{"formula": "MnCr2O4", "sg": "F-43m", "case": "neutral Mn vacancy (site 2 of 2), 28-atom cell, from the pure elements", "xc": "DFT-r2SCAN", "ΔE_f [eV]": 4.45}
{"formula": "FeB-type HfSi", "sg": "Pnma", "case": "(100) surface, 6.8 Å film", "xc": "DFT-PBEsol", "E_surf [J m⁻²]": 2.67}
{"formula": "Hf3SSe2Te3", "case": "neutral Se-on-Te antisite (site 3 of 3) in a sheet, 27-atom cell, from the pure elements", "xc": "DFT-PBEsol", "remark": "doubtful: it includes the strain energy of another functional's geometry", "ΔE_f [eV]": -0.72}
{"formula": "Fe2Co", "sg": "Fmmm", "case": "(010) surface, 7.9 Å film", "xc": "DFT-PBEsol", "E_vac − E_F [eV]": 5.00}
{"formula": "rutile HfO2", "sg": "P42/mnm", "case": "neutral Hf vacancy, 24-atom cell", "xc": "DFT-PBE", "mean outward NN displacement Δr around the defect [Å]": 0.213, "greatest distance moved by any host atom [Å]": 0.477}
{"formula": "monoclinic In2Sc3AlN6", "sg": "Cm, no. 8", "xc": "DFT-PBE", "remark": "doubtful: it includes the strain energy of another functional's geometry", "E_f [eV/atom]": -0.97}
{"formula": "monoclinic AlTaO4", "sg": "C2/m, no. 12", "xc": "MACE-MPA-0+D3(BJ) (machine-learned potential)", "E_f [eV/atom]": -3.13}
{"formula": "wurtzite MgO(11-20) surface", "sg": "P63mc, no. 186", "case": "8.3 Å film", "measured": "bulk MgO (Fm-3m): band gap 7.83 eV", "xc": "DFT-PBEsol", "theoretical smallest direct gap [eV]": 3.066}
{"formula": "monoclinic ordered In0.75Al0.25As", "sg": "Cm, no. 8", "xc": "PET-MAD-S 1.6 (machine-learned potential)", "V/N [Å³/atom]": 26.9}
{"formula": "corundum-type Ga2O3(0001) surface", "case": "9.1 Å film", "xc": "HSE06@PBE", "VBM depth below vacuum [eV]": 8.17}
{"formula": "wurtzite ZnTe", "sg": "P63mc, no. 186", "measured": "ZnTe (P63mc): band gap 2.3 eV (nanostructure, micro-photoluminescence of single nanowires at room temperature)", "xc": "HSE06@PBE", "theoretical band-gap energy [eV]": 2.25}
{"formula": "orthorhombic RbNaLi2O2(100) surface", "sg": "Pmn21, no. 31", "case": "6.9 Å film", "xc": "HSE06@PBE", "VBM depth below vacuum [eV]": 4.16}
{"formula": "monoclinic SiC", "sg": "Cm, no. 8", "case": "neutral silicon-site vacancy (site 5 of 5), 30-atom cell", "xc": "SCAN", "remark": "doubtful", "average DOS within approximately ±0.4 eV of the Fermi level [states/eV per atom]": 0.069}
{"formula": "TaWMo", "sg": "I4mm", "case": "(100) surface, 4.8 Å film", "xc": "r2SCAN+rVV10", "theoretical band-gap energy [eV]": 0.00}
{"formula": "triclinic Ba2PbAs2O8", "sg": "P1, no. 1", "xc": "SevenNet-0 (machine-learned potential)", "polycrystalline transverse sound velocity [km s⁻¹]": 1.818, "Debye temperature derived from elastic moduli [K]": 234.7}
{"formula": "TaC", "sg": "I4/mmm", "case": "neutral Ta vacancy, under -1.6% of biaxial strain in the (001) plane, 32-atom cell", "xc": "DFT-PBEsol", "average DOS within approximately ±0.4 eV of the Fermi level [states/eV per atom]": 0.305}
{"formula": "rhombohedral ordered Ge1.5Si1.5N4", "sg": "R3, no. 146", "case": "neutral nitrogen-site vacancy (next to 3 Si), 28-atom cell, from the pure elements", "xc": "PET-OMat-S+D3(BJ) (machine-learned potential)", "ΔE_f [eV]": 4.83}
{"formula": "hexagonal ordered Hf0.5Zr0.5(11-20) surface", "sg": "P-6m2, no. 187", "case": "4.8 Å film", "xc": "PW91", "theoretical band-gap energy [eV]": 0.00}
{"formula": "trigonal W2Mo2Se3Te5", "sg": "P3m1, no. 156", "case": "antimony at the tellurium position (site 4 of 5), 1 in 15", "xc": "rev-vdW-DF2", "lattice parameter a [Å]": 3.436, "c [Å]": 27.46, "average bond length at the dopant site (3 nearest neighbors) [Å]": 2.793, "volume change per atom [%]": -0.313}
{"formula": "tetragonal Cs2Li2BrCl3", "sg": "P-4m2, no. 115", "xc": "revPBE+D3(BJ)", "theoretical band-gap energy [eV]": 4.96}
{"formula": "orthorhombic TiCr2Si6(001) surface", "sg": "C222, no. 21", "case": "12.7 Å film", "xc": "DFT-PBE", "remark": "doubtful", "theoretical band-gap energy [eV]": 0.00}
{"formula": "hexagonal Ti2P", "sg": "P-62m, no. 189", "case": "neutral titanium-on-phosphorus antisite (site 1 of 2), 27-atom cell", "xc": "DFT (LDA)", "average DOS within approximately ±0.4 eV of the Fermi level [states/eV per atom]": 0.848}
{"formula": "rhombohedral perovskite LaAlO3", "measured": "formation enthalpy -1801.6 kJ/mol (perovskite, 298 K)", "xc": "WC", "E_f [eV/atom]": -3.51}
{"formula": "rhombohedral ordered Cd0.5Zn0.5O(11-20) surface", "sg": "R3m, no. 160", "case": "6.9 Å film", "xc": "MACE-MPA-0+D3(BJ) (machine-learned potential)", "E_surf [J m⁻²]": 0.91}
{"formula": "monoclinic Sn3S2Se4", "sg": "Cm, no. 8", "case": "atomically thin sheet, 2 layers", "xc": "PBE+D3(BJ)", "cleaving energy [J m⁻²]": 0.36}
{"formula": "tetragonal RuIr(110) surface", "sg": "P4/mmm, no. 123", "case": "5.7 Å film", "xc": "DFT-PBEsol", "remark": "doubtful: it includes the strain energy of another functional's geometry", "E_surf [J m⁻²]": 3.65}
{"formula": "monoclinic ordered W0.5Mo0.5S2", "sg": "Cm, no. 8", "case": "atomically thin sheet, 2 layers", "xc": "DFT (LDA)", "remark": "doubtful", "VBM depth below vacuum [eV]": 5.45}
{"formula": "cubic ordered Sn0.0625Si0.4375Ge0.5", "sg": "F-43m, no. 216", "xc": "DFT (LDA)", "lattice parameter a [Å]": 11.13, "density ρ [g/cm^3]": 4.315, "mean nearest-neighbour distance [Å]": 2.393, "avg. distance from Ge to its 4 NNs [Å]": 2.411}
{"formula": "fcc Cu(001) surface", "case": "3.6 Å film", "measured": "Cu (Fm-3m): mean surface energy 1.75 J/m² (in ultra high vacuum or helium)", "xc": "DFT-PBEsol", "E_surf [J m⁻²]": 1.83}
{"formula": "TaNbC2", "sg": "P4/mmm", "case": "Ti substituting for Ta, 25% Ti", "xc": "DFT-PBE", "average DOS within approximately ±0.4 eV of the Fermi level [states/eV per atom]": 0.342}
{"formula": "tetragonal scheelite BiVO4", "measured": "a = 5.147, c = 11.722 Å (tetragonal scheelite type); BiVO4 (pucherite, Pbcn): density 6.57 g/cm³ (calculated from X-ray cell)", "xc": "DFT-r2SCAN", "lattice parameter a [Å]": 5.130, "c [Å]": 11.62, "density ρ [g/cm^3]": 7.037, "mean nearest-neighbour distance [Å]": 1.846, "smallest interatomic separation [Å]": 1.729}
{"formula": "trigonal Fe2Ni(10-10) surface", "sg": "P-3m1, no. 164", "case": "3.5 Å film", "xc": "DFT-PBE", "average DOS within approximately ±0.2 eV of the Fermi level [states/eV per atom]": 1.201, "spin polarization ratio near the Fermi energy [%]": -71.35, "maximum atom-resolved spin moment [μ_B]": 2.833}